First-principles data

Within PBE, SrSnZr2O6 [P4/mmm, #123] is found to have an atomic volume of 14.5 A^3/atom.

half-Heusler HfNiSi (-1.5% biaxial strain in the (001) plane) was studied in PW91, where its lowest zone-centre optic mode frequency (negative when imaginary) equals 241.4 cm⁻¹.

Within vdW-DF-cx, Na5CoSO2 [P4/mmm] (-1% biaxial strain in the (001) plane) is found to have a theoretical VBM–CBM gap of 0.49 eV.

Zn2STe [P3m1] (at 1.5 GPa) was studied in PBE (remark: without LO-TO splitting), where its highest optical phonon frequency at Γ equals 291 cm⁻¹.

ordered Ga0.75Al0.25P [Cm, #8] (+2% biaxial strain in the (010) plane, other dimensions held) was studied in r²SCAN, where its harmonic average of the effective mass of holes over crystal directions equals 0.260 m_e, its strain energy equals 10.52 meV/atom and its average in-plane normal stress (+ tensile, − compressive) equals 4.083 GPa.

Within LDA, 8H-ZnS [P63mc] (-0.8% biaxial strain in the (0001) plane) is found to have a harmonic average of the effective mass of holes over crystal directions of 0.413 m_e. In experiments on unstrained ZnS (phase not stated), the hole mass is 0.59 m_e.

A 2D slab of ordered GaTe0.5Se0.5 was studied in PBE (remark: doubtful), where its electron affinity equals 3.97 eV.

Within PBEsol, InGa2N3 [Cmc2_1, #36] is found to have a length of lattice vector a of 9.905 Å, a lattice parameter b of 5.713 Å, a lattice constant c of 5.335 Å, a theoretical density of 6.519 g/cm³ and an average nearest-neighbor distance ⟨dNN⟩ of 1.982 Å.

Cr5B3 [I4/mcm, #140] (-3.6% uniaxial strain along [001]) was studied in PBE, where its atomic volume equals 9.0 A^3/atom. Experimentally, unstrained Cr5B3 (I4/mcm) has a volume of 9.91 Å³/atom (diffraction).

Within PBE, ordered Cd2MnSe1.5Te1.5 [Pm, #6] is found to have a largest local magnetic moment (spin contribution) of 4.313 Bohr magnetons.

Within PBE, Ga3Al3P5As [Pmm2, #25] (-0.5% uniaxial strain along [100]) is found to have a harmonic average of the effective mass of holes over crystal directions of 0.273 m_e, a strain energy of 0.226 meV/atom and a uniaxial stress (tension positive) of -0.631 GPa.

Bi [I41/amd] was studied in PBEsol, where its density of states N(E) averaged over approximately EF ± 0.2 eV equals 0.526 states/eV per atom and its mean magnitude of the group velocity on the Fermi surface equals 14.76 10⁵ m/s.

ordered In0.4Al0.6P0.4As0.6 [R3m, #160] (-0.5% biaxial strain in the (11-20) plane) was studied in MACE-MPA-0 (machine-learned potential), where its atomic volume equals 24.3 A^3/atom.

BaSrNBr [R3m, #160] was studied in PBEsol, where its lowest zone-centre optic mode frequency (negative when imaginary) equals 68.35 cm⁻¹.

Ti2TaVC4 [C2/m, #12] (-4.5% biaxial strain in the (001) plane, other dimensions held) was studied in PW91, where its density of states N(E) averaged over approximately EF ± 0.2 eV equals 0.331 states/eV per atom.

PbBeS2 [P-6m2, #187] was studied in rVV10, where its theoretical Eg^dir equals 1.061 eV.